1. RuY4Zn3 (P4/mmm, no. 123): PET-OMat-S (machine-learned potential) bulk modulus 66 GPa
2. rock salt PbS, biaxially strained by +2% in the (111) plane, cell otherwise fixed: LDA lowest optical phonon at the zone centre (negative if imaginary) 40.47 cm⁻¹
3. 1T-CoTe2: HSE06 volume 22.7 Å³ per atom [lab value: CoTe2 (Pnnm): volume 21.60 Å³/atom (diffraction)]
4. GeO7SiSnTi (P1, no. 1): PBEsol (remark: doubtful) mean electron effective mass 3.12 electron masses
5. SeZr (P4/nmm, no. 129): r2SCAN density of states within about 0.2 eV of the Fermi level 0.648 states/eV per atom, mean Fermi velocity 3.077 10⁵ m/s
6. Ga3IrRh2 (P4/mmm, no. 123): HSE06 formation energy -0.81 eV per atom
7. MoN (P63/mmc), +1% uniaxial strain along [0001]: r2SCAN volume 10.0 Å³ per atom [lab value: unstrained MoN (P63mc): volume 10.01 Å³/atom (diffraction)]
8. CSSc2 (R3m, no. 160), (0001)-plane biaxial strain: +2%: SevenNet-0 (machine-learned potential) (remark: without LO-TO splitting) highest zone-center phonon frequency 483 cm⁻¹
9. Ga3In3S3Se2Te (P31m, no. 157): vdW-DF3-opt1 hole mass (harmonic mean over directions) 0.273 m_e, energy of mixing from InGaSSe and InGaSTe in the P3m1 structure -0.441 meV/atom
10. Ag2CsKO4 (C2, no. 5): MACE-MPA-0 (machine-learned potential) shear modulus (Hill average) 9.22 GPa, Young's modulus (Hill average) 24.45 GPa, highest zone-centre vibration of the computed cell 524.2 cm⁻¹, energy of mixing from CsAgO2 and KAgO2 in the C2/c structure 12.34 meV/atom, Poisson's ratio (Hill average) 0.326, longitudinal speed of sound in a polycrystal 3.041 km/s
11. CSi (Cmmm, no. 65), under 3 GPa: PET-MAD-S 1.6+D3(BJ) (machine-learned potential) lowest optical phonon at the zone centre (negative if imaginary) 277.0 cm⁻¹
12. AlNi6Zr (P4/mmm, no. 123), (110)-plane biaxial strain: +1.5%: PBEsol (remark: without LO-TO splitting) highest zone-center phonon frequency 322 cm⁻¹
13. hexagonal BaBr2, under uniaxial strain of +3% in the [1-100] direction: QSGW calculated band gap 6.56 eV
14. MoW (Cmmm, no. 65), in the unit cell of TaMo: LDA density of states within about 0.2 eV of the Fermi level 0.562 states/eV per atom, mean Fermi velocity 7.463 10⁵ m/s
15. full-Heusler GaRu2Ti: SCAN density of states within about 0.2 eV of the Fermi level 0.776 states/eV per atom, mean Fermi velocity 3.509 10⁵ m/s
16. PtAuAl2 (Fm-3m): PET-OMAD-S (machine-learned potential) (remark: without LO-TO splitting) highest zone-center phonon frequency 264 cm⁻¹
17. NbP2Sc (R-3m, no. 166): HSE06 formation energy -1.24 eV per atom
18. In5Sb3Se3 (Pmm2, no. 25): PET-MAD-S 1.6 (machine-learned potential) lowest optical phonon at the zone centre (negative if imaginary) 26.44 cm⁻¹
19. Ag2CsKS4Zr (P2, no. 3), biaxially strained by +2.4% in the (010) plane, cell otherwise fixed: r2SCAN (remark: without LO-TO splitting) highest zone-center phonon frequency 367 cm⁻¹
20. ZrTi2S5Se (Cm): rVV10 formation energy -1.45 eV per atom
21. In3BiSb4O12 (P1): PBEsol (remark: doubtful: the cell and its end members may not have kept one structure) energy of mixing from BiSbO3 and InSbO3 in the Pna21 structure 14.91 meV/atom
22. Hf4N2SnZn (P-6m2, no. 187): SevenNet-l3i5 (machine-learned potential) elastic constant C44 61.27 GPa, Poisson's ratio (Hill average) 0.331, longitudinal speed of sound in a polycrystal 4.332 km/s, transverse speed of sound in a polycrystal 2.176 km/s, elastic Debye temperature 288.1 K
23. AsCsSTe (R3m, no. 160): HSE06 (remark: without LO-TO splitting) highest zone-center phonon frequency 239 cm⁻¹
24. Ti2AuB2 (Cmmm): r2SCAN volume 11.8 Å³ per atom